Calculated properties

| crystal | symmetry | case | functional | result | measured |
|---|---|---|---|---|---|
| TiNb2MoN4 | P3m1, No. 156 | (11-20) biaxial strain, ε = -0.5% | r²SCAN | length of lattice vector a 2.899 Å; length of lattice vector c 11.27 Å; density 7.772 g/cm3; mean nearest-neighbour (NN) spacing 2.169 Å; minimum distance from Ti to its nearest neighbors 2.144 Å; longest Ti bond length in the first coordination shell 2.163 Å | - |
| Al2PAs | P3m1 | -0.8% uniaxial strain along [0001] | GGA-PBEsol | length of lattice vector a 3.940 Å; length of lattice vector c 6.410 Å; density 3.080 g/cm3; mean nearest-neighbour (NN) spacing 2.389 Å; minimum distance from As to its nearest neighbors 2.430 Å; longest As bond length in the first coordination shell 2.453 Å | - |
| Ba3Ti2SnO9 | Cmmm | - | GGA-PBE | length of lattice vector a 5.761 Å; lattice parameter b 17.28 Å; length of lattice vector c 4.088 Å; density 6.287 g/cm3; mean nearest-neighbour (NN) spacing 2.174 Å; minimum distance from Ti to its nearest neighbors 1.985 Å | - |
| Ti4B3C | Pm, No. 6 | (001) biaxial strain, ε = +2.4% | GGA-PBE | length of lattice vector a 4.646 Å; lattice parameter b 3.056 Å; length of lattice vector c 5.997 Å; density 4.601 g/cm3; mean nearest-neighbour (NN) spacing 2.064 Å; minimum distance from B to its nearest neighbors 1.786 Å | - |
| Pb2ZrTiO6 | Pmm2 | -1% biaxial strain in the (001) plane | r²SCAN | length of lattice vector a 3.991 Å; lattice parameter b 7.899 Å; length of lattice vector c 4.378 Å; density 7.813 g/cm3; mean nearest-neighbour (NN) spacing 2.034 Å; minimum distance from O to its nearest neighbors 1.760 Å | - |
| ordered PbS0.5Te0.5 | P4/nmm, No. 129 | P = 3 GPa | r²SCAN | length of lattice vector a 4.369 Å; length of lattice vector c 12.27 Å; density 8.139 g/cm3; mean nearest-neighbour (NN) spacing 2.950 Å; minimum distance from S to its nearest neighbors 2.894 Å; longest S bond length in the first coordination shell 3.089 Å | - |
| Rb3MnF5 | P4/mbm, No. 127 | - | PBE+U | length of lattice vector a 7.515 Å; length of lattice vector c 6.761 Å | - |
| Ba3Gd2WO9 | Immm | - | PBE+U | length of lattice vector a 6.155 Å; lattice parameter b 8.722 Å; length of lattice vector c 18.44 Å | - |
| NbW2C2N | P3m1, No. 156 | (0001) biaxial strain, ε = +1% | LDA | length of lattice vector a 2.931 Å; length of lattice vector c 8.467 Å; density 13.14 g/cm3; mean nearest-neighbour (NN) spacing 2.183 Å; minimum distance from N to its nearest neighbors 2.172 Å; longest N bond length in the first coordination shell 2.252 Å | - |
| Ba3SrNb2O9 | P-3m1, No. 164 | - | GGA-PBEsol | length of lattice vector a 5.928 Å; length of lattice vector c 7.647 Å; density 5.918 g/cm3; mean nearest-neighbour (NN) spacing 2.166 Å | - |
| Ti2TaVO8 | Pmm2 | - | GGA-PBEsol | length of lattice vector a 3.884 Å; lattice parameter b 6.114 Å; length of lattice vector c 8.651 Å; density 3.683 g/cm3; mean nearest-neighbour (NN) spacing 1.859 Å; minimum distance from Ti to its nearest neighbors 1.811 Å | - |
| Al3B3N4P2 | Amm2, No. 38 | - | PBE+D3(BJ) | length of lattice vector a 5.833 Å; lattice parameter b 2.925 Å; length of lattice vector c 16.78 Å; density 2.683 g/cm3; mean nearest-neighbour (NN) spacing 1.687 Å | - |
| ordered Ba0.5Sr0.5RuO3 | Imm2, No. 44 | - | GGA-PBEsol | length of lattice vector a 5.579 Å; lattice parameter b 7.893 Å; length of lattice vector c 5.618 Å; density 7.022 g/cm3; mean nearest-neighbour (NN) spacing 2.104 Å | - |
| InGaP2 | P3m1 | +4.5% biaxial strain in the (0001) plane | GGA-PBE | length of lattice vector a 4.224 Å; length of lattice vector c 13.12 Å; density 4.039 g/cm3; mean nearest-neighbour (NN) spacing 2.487 Å; minimum distance from In to its nearest neighbors 2.579 Å; longest In bond length in the first coordination shell 2.591 Å | - |
| ordered Mg0.75Zn0.25O | P-6m2, No. 187 | - | GGA-PBEsol | length of lattice vector a 3.485 Å; length of lattice vector c 8.460 Å; density 3.776 g/cm3; mean nearest-neighbour (NN) spacing 2.012 Å | - |
| Si2CGe | Pm, No. 6 | - | GGA-PBEsol | length of lattice vector a 5.854 Å; lattice parameter b 3.581 Å; length of lattice vector c 6.033 Å; density 3.698 g/cm3; mean nearest-neighbour (NN) spacing 2.039 Å; lattice parameter β (conventional cell) 90.60 degrees | - |
| La2CoRuO6 | P21/c, No. 14 | - | PBE+U | length of lattice vector a 5.590 Å; lattice parameter b 5.750 Å; length of lattice vector c 9.654 Å; lattice parameter β (conventional cell) 125.2 degrees | a = 5.572, b = 5.629 Å (neutron powder diffraction, on the paper's own axes) |
| ordered Cd0.75Mg0.25Se0.75Te0.25 | P3m1, No. 156 | uniaxial strain ε = +0.5% along [11-20] | GGA-PBEsol | length of lattice vector a 4.361 Å; length of lattice vector c 14.22 Å; density 5.128 g/cm3; mean nearest-neighbour (NN) spacing 2.637 Å; minimum distance from Te to its nearest neighbors 2.734 Å; longest Te bond length in the first coordination shell 2.805 Å | - |
| Al4Sb3P | P-43m | P-43m order | GGA-PBEsol | length of lattice vector a 5.989 Å; density 3.898 g/cm3; mean nearest-neighbour (NN) spacing 2.518 Å | - |
| monoclinic HfO2 | P21/c, No. 14 | (001) biaxial strain, ε = +1.5% | GGA-PBEsol | length of lattice vector a 5.176 Å; lattice parameter b 5.252 Å; length of lattice vector c 5.205 Å; density 10.04 g/cm3; mean nearest-neighbour (NN) spacing 2.094 Å; minimum distance from Hf to its nearest neighbors 2.064 Å | HfO2 (P21/c): a = 5.117, b = 5.175, c = 5.291 Å (on the paper's own axes); unstrained HfO2 (monoclinic, P21/c): density 10.3 g/cm³ (powder) |
| MnPd | Pm-3m, No. 221 | - | LDA | length of lattice vector a 3.002 Å; density 9.901 g/cm3; mean nearest-neighbour (NN) spacing 2.600 Å | a = 3.15 Å (diffraction) |
| Ho2Co3Si5 | Ibam, No. 72 | - | GGA-PBE | length of lattice vector a 9.488 Å; lattice parameter b 11.28 Å; length of lattice vector c 5.508 Å | - |
| LiPbN | P42/mmc | at 1.5 GPa | GGA-PBE | length of lattice vector a 3.823 Å; length of lattice vector c 6.935 Å; density 7.474 g/cm3; mean nearest-neighbour (NN) spacing 2.135 Å; minimum distance from Pb to its nearest neighbors 2.581 Å; longest Pb bond length in the first coordination shell 2.581 Å | - |
| Zr2MnCoSe2 | R3m | -3% biaxial strain in the (0001) plane | GGA-PBE | length of lattice vector a 4.035 Å; length of lattice vector c 20.90 Å; density 7.678 g/cm3; mean nearest-neighbour (NN) spacing 2.486 Å; minimum distance from Zr to its nearest neighbors 2.507 Å; longest Zr bond length in the first coordination shell 2.875 Å | - |
| α-Si3N4 | - | (0001) biaxial strain, ε = +0.75% | GGA-PBE | length of lattice vector a 7.868 Å; length of lattice vector c 5.638 Å; density 3.083 g/cm3; mean nearest-neighbour (NN) spacing 1.744 Å; minimum distance from N to its nearest neighbors 1.737 Å; longest N bond length in the first coordination shell 1.765 Å | unstrained Si3N4 (α, P31c): a = 7.76, c = 5.64 Å (powder, X-ray and electron diffraction), density 3.2 g/cm³ (ceramic, hot pressed) |
| Ti2V3MoN6 | P3m1, No. 156 | P = 15 GPa | GGA-PBE | length of lattice vector a 2.901 Å; length of lattice vector c 14.54 Å; density 6.715 g/cm3; mean nearest-neighbour (NN) spacing 2.050 Å; minimum distance from V to its nearest neighbors 2.005 Å; longest V bond length in the first coordination shell 2.074 Å | - |
| rock-salt ZnO | Fm-3m | - | r²SCAN | length of lattice vector a 4.278 Å; density 6.902 g/cm3; mean nearest-neighbour (NN) spacing 2.139 Å | a = 4.28 Å (NaCl type), density 6.91 g/cm³ (rock salt) |
| CdZn2O3 | Imm2, No. 44 | (001) biaxial strain, ε = +2% | GGA-PBEsol | length of lattice vector a 3.378 Å; lattice parameter b 10.25 Å; length of lattice vector c 4.583 Å; density 6.096 g/cm3; mean nearest-neighbour (NN) spacing 2.011 Å; minimum distance from Zn to its nearest neighbors 1.973 Å | - |
| Nb5Mn5Si6 | P31m, No. 157 | - | GGA-PBE | length of lattice vector a 7.237 Å; length of lattice vector c 5.063 Å; density 6.563 g/cm3; mean nearest-neighbour (NN) spacing 2.476 Å | - |
| Pt3NiAl4 | R3, No. 146 | uniaxial strain ε = -1% along [1-100] | GGA-PBEsol | length of lattice vector a 6.761 Å; length of lattice vector c 8.340 Å; density 11.27 g/cm3; mean nearest-neighbour (NN) spacing 2.507 Å; minimum distance from Pt to its nearest neighbors 2.497 Å; longest Pt bond length in the first coordination shell 3.012 Å | - |
| ordered Rb0.75Cs0.25Cl0.75I0.25 | Pm-3m, No. 221 | - | GGA-PBE | length of lattice vector a 7.040 Å; density 2.963 g/cm3; mean nearest-neighbour (NN) spacing 3.520 Å; minimum distance from Cl to its nearest neighbors 3.520 Å; longest Cl bond length in the first coordination shell 3.520 Å | - |
| Sr2SiN2Cl2 | C2/m, No. 12 | - | GGA-PBE | length of lattice vector a 10.86 Å; lattice parameter b 4.245 Å; length of lattice vector c 7.204 Å; density 3.087 g/cm3; mean nearest-neighbour (NN) spacing 2.278 Å; lattice parameter β (conventional cell) 101.7 degrees | - |